Computed values

Formula & Space group & Method & Remark & top zone-centre optical mode [cm⁻¹] & measured \\
\hline
zinc-blende cadmium(II) sulfide & #216 & GGA-PBE & without LO-TO splitting & 218 & CdS (F-43m): highest zone-centre phonon 246 cm⁻¹ (film, 4.1 nm, 100 K, in situ resonant Raman) \\